Calculations on an ultrathin sheet of ZrPtS2Se2 with WC (remark: doubtful) yield a conduction band minimum below the vacuum level of 4.8 eV.
With DFT-PBE, we obtain for orthorhombic BAlAs2 (Pmn2_1, orthorhombic) a V/N of 18 Å3/atom.
Calculations on hexagonal-diamond germanium (+0.8% [11-20] uniaxial strain) with DFT-r2SCAN yield a softest optical mode frequency at q = 0 (negative if unstable) of 51.99 cm^-1.
With PET-MAD-S 1.6 (machine-learned potential), we obtain for tetragonal NaTlTe2 (I-4m2, tetragonal) a formation energy from the elements of -0.4 eV per atom.
Calculations on monoclinic WMoO6 (Pm, monoclinic) ((001) biaxial strain, ε = +1%) with PBE0@PBE yield a calculated smallest valence-to-conduction band gap at the same k-point of 4.735 eV.
Calculations on cubic CeNi4Cd (F-43m, cubic) (-0.75% [001] uniaxial strain) with PET-OMat-S (machine-learned potential) (remark: without LO-TO splitting) yield a maximum zone-center phonon frequency (no LO-TO splitting) of 289 cm^-1.
As measured, SiO2 (amorphous) has an electron mass of 0.5 m_e (film, tunnelling effective mass, thermally grown thin oxide, Fowler-Nordheim tunnelling). With DFT-PBEsol, we obtain for monoclinic silica (C2/c, monoclinic) (-0.75% [100] uniaxial strain) a CBM effective mass of 0.55 mₑ.
Calculations on rhombohedral ScNbS3 (R-3, rhombohedral) with PET-OMAD-S (machine-learned potential) (remark: without LO-TO splitting) yield a maximum zone-center phonon frequency (no LO-TO splitting) of 370 cm^-1.
With DFT-PBE, we obtain for tetragonal YbNi2SiGe (I4mm, tetragonal) a softest optical mode frequency at q = 0 (negative if unstable) of 104.6 cm^-1.
Calculations on cubic Co6MnO8 (Fm-3m, cubic) with PET-OMat-S (machine-learned potential) (remark: not the ground state) yield a softest optical mode frequency at q = 0 (negative if unstable) of 112.9 cm^-1.
As measured, CoSi2 (Fm-3m) has a volume of 12.87 Å³/atom (diffraction). Calculations on fluorite-type cobalt disilicide with SevenNet-l3i5 (machine-learned potential) yield a V/N of 13 Å3/atom.
Calculations on trigonal Ga3As2Sb (P3m1, trigonal) ((0001) biaxial strain, ε = +2%) with DFT-PBE yield a V/N of 27 Å3/atom.
Calculations on an ultrathin sheet of ZnSiSe3 with DFT (LDA) (remark: without LO-TO splitting) yield a maximum zone-center phonon frequency (no LO-TO splitting) of 436 cm^-1.
Experiment gives AlAs (F-43m) a band gap of 2.13 eV (indirect). Calculations on WZ aluminum arsenide with GW (G₀W₀@PBE) yield a calculated E_gap of 2.4 eV.
Calculations on FeB-type titanium monosilicide ((001) biaxial strain, ε = -1.5%) with PET-OMat-S (machine-learned potential) yield an energy difference ΔE with respect to the unstrained lattice of 6.705 meV per atom and a mean in-plane stress σ_∥ (positive = tensile) of -4.887 GPa.
With PET-OMat-S (machine-learned potential), we obtain for WMoS4 (Pmn21) (remark: doubtful: it includes the strain energy of another functional's geometry) a formation energy from the elements of -0.6 eV per atom.
Calculations on CrFeCoSi (F-43m) (at 5 GPa) with DFT (LDA) yield a N(E) within ~0.2 eV of E_F of 0.993 states/eV per atom, a mean Fermi velocity ⟨v_F⟩ of 1.600 10⁵ m/s, a degree of spin polarisation around E_F of -35.80 % and a largest single-site spin moment (m_max) of 1.643 μB.
Calculations on an ultrathin sheet of PbBi2Se4 (ΔL/L_0 = +3% along the in-plane direction orthogonal to a shortest lattice vector, other dimensions clamped) with HSE06@PBE yield a calculated smallest valence-to-conduction band gap at the same k-point of 1.520 eV.
Calculations on Li8ZrO6 (R-3) (at 9 GPa) with DFT-PBEsol yield a V/N of 8 Å3/atom.
With DFT-PBE, we obtain for trigonal BaZnSe2 (P3m1, trigonal) (at p = 1 GPa) a volumetric strain of -3.564 %.
With PBE+D3(BJ), we obtain for hexagonal MoWS2Se2 (P-6m2, hexagonal) ((0001) biaxial strain, ε = +0.75%) (remark: doubtful) a CBM effective mass of 0.43 mₑ.
Calculations on trigonal Ge11Sn (P3m1, trigonal) with GFN1-xTB (tight binding) yield a VRH shear modulus G of 28.22 GPa, an E_Hill of 74.30 GPa, a C11 of 104.7 GPa, a C12 of 50.20 GPa, a C13 of 45.08 GPa and a C33 of 117.7 GPa.
With DFT-r2SCAN, we obtain for β-MoSi2 (P6422) a calculated E_gap of 0.2 eV.
With DFT-r2SCAN, we obtain for LiNi2F6 (P42nm) a net spin moment of 0.6 μB per atom.